Calculated properties

Se2Te4Zr3 (space group P-3m1) was studied in DFT-LDA, where its mean atomic volume equals 26.2 A^3/atom.
AuTiZn (space group I4mm) was studied in r²SCAN, where its mean atomic volume equals 16.1 A^3/atom.
CuZrP2 (space group P4/nmm) (at 1.5 GPa) was studied in r2SCAN+D3(BJ)-ATM, where its mean atomic volume equals 14.7 A^3/atom.
C23H11F5O2S2 (space group P-1) (at p = 0.5 GPa) was studied in r2SCAN+D3(BJ), where its mean atomic volume equals 10.2 A^3/atom. In the lab, C23H11F5O2S2 (P-1) at ambient pressure shows a volume of 11.21 Å³/atom (293 K, diffraction).
Within HSE, stannite copper cadmium tin sulfide (space group I-42m) (-0.5% axial strain in the [110] direction) is found to have a mean atomic volume of 21.5 A^3/atom.
Ag2Cs2NiPdSe4 (space group Pmm2) was studied in r²SCAN, where its mean atomic volume equals 28.8 A^3/atom.
Ba2Mo2O5P (space group P4/mmm) was studied in MS-PBEl, where its mean atomic volume equals 14.8 A^3/atom.
Within HSE06+D3, SeO2 (space group Pmc21) (-1% biaxial strain in the (010) plane) is found to have a mean atomic volume of 14.6 A^3/atom. Experimentally, unstrained SeO2 (P42/mbc) has a volume of 14.58 Å³/atom (139 K, diffraction).
Cd6InSb (space group I4/mmm) was studied in HSE, where its mean atomic volume equals 24.3 A^3/atom.
MnMoVW (space group P42/mmc) (-1% axial strain in the [001] direction) was studied in MACE-MPA-0 (machine-learned potential), where its mean atomic volume equals 14.3 A^3/atom.
Within r2SCAN+rVV10, MoTe6Ti2 (space group C2/m) is found to have a mean atomic volume of 27.6 A^3/atom.
Fe3Ni5 (space group P4/mmm) (at p = 3 GPa) was studied in GGA-PBEsol, where its mean atomic volume equals 10.5 A^3/atom.
FeGaMnW (space group F-43m) was studied in AM05, where its mean atomic volume equals 12.2 A^3/atom.
Within r²SCAN, La2MnPt3As4 (space group P-4m2) (spins alternating (100) planes) is found to have a mean atomic volume of 19.9 A^3/atom.
Within MACE-MPA-0 (machine-learned potential), Cd6Ni2Pt (space group P-3m1) is found to have a mean atomic volume of 18.0 A^3/atom.
Cd2MgO4Sn (space group Imm2) (at p = 20 GPa) was studied in r²SCAN, where its mean atomic volume equals 12.0 A^3/atom.